First-principles data

Compound	Symmetry	Case	Method	Remark	Result	experiment
tetragonal SnZrSr2O6	No. 123	-	r2SCAN	-	atomic volume 14 Å³ per atom	-
tetragonal Pt6CoMn	No. 123	-	PBEsol	-	lattice constant a 3.849 angstrom; cell length c 7.728 angstrom; density ρ 18.63 g/cm3; mean nearest-neighbor separation 2.713 angstrom; minimum first-shell distance around Pt 2.710 angstrom; longest Pt–X distance (X = first-shell neighbor) 2.744 angstrom	-
BiF3	Fm-3m	-	PBEsol	-	CBM effective mass 0.53 m₀	-
hunchunite (PbAu2)	-	under biaxial strain of +1.2% in the (110) plane	EAM (force field)	without LO-TO splitting	highest phonon wavenumber at q = 0 (without LO–TO splitting) 125 cm^-1	-
monoclinic SiGe	No. 8	under biaxial strain of -3% in the (010) plane	PBEsol	-	atomic volume 21 Å³ per atom	-
GeSb2Se4	-	sheet, +1.2% biaxial strain in its plane	LDA	doubtful	work function Φ 5.3 eV	-
tetragonal Ti2SrPbO6	No. 123	P = 5 GPa	revPBE	doubtful	CBM effective mass 0.63 m₀	-
orthorhombic Zr2TiO6	No. 71	P = 4 GPa	PBEsol	-	lattice constant a 3.522 angstrom; b-axis length 4.953 angstrom; cell length c 10.44 angstrom; density ρ 5.952 g/cm3; mean nearest-neighbor separation 2.104 angstrom; average distance from the Ti site to its 8 nearest neighbors 2.099 angstrom	-
NaSn	P4/mmm	-	revPBE	-	atomic volume 28 Å³ per atom	NaSn (I41/acd): volume 29.73 Å³/atom (diffraction)
orthorhombic NbCd2C2	No. 44	-	PBEsol	-	E_f 0.9 eV/atom	-
tetragonal WHfSe5	No. 107	-	PBEsol	-	atomic volume 39 Å³ per atom	-
monoclinic AuIn2Sb3	No. 8	Imm2 configuration	PET-OMat-S (machine-learned potential)	-	atomic volume 34 Å³ per atom	-
orthorhombic Ni7Co2Fe3	No. 38	-1% axial strain in the [001] direction	PBEsol	-	longest Fe–X distance (X = first-shell neighbor) 2.483 angstrom; average strain perpendicular to the loading direction 0.290 %	-
rhombohedral Ni2Pd2Co3	No. 160	-	EAM (force field)	-	lowest optical phonon frequency at Γ (imaginary shown as negative) 47.66 cm^-1	-
GeSe	-	2D form, biaxial strain ε∥ = +0.5%	r2SCAN	-	valence band maximum below the vacuum level 4.3 eV	-
orthorhombic Ge2ZrHfO6	No. 25	-	LAK	doubtful	hole effective mass mh* harmonically averaged over directions 0.776 m₀	-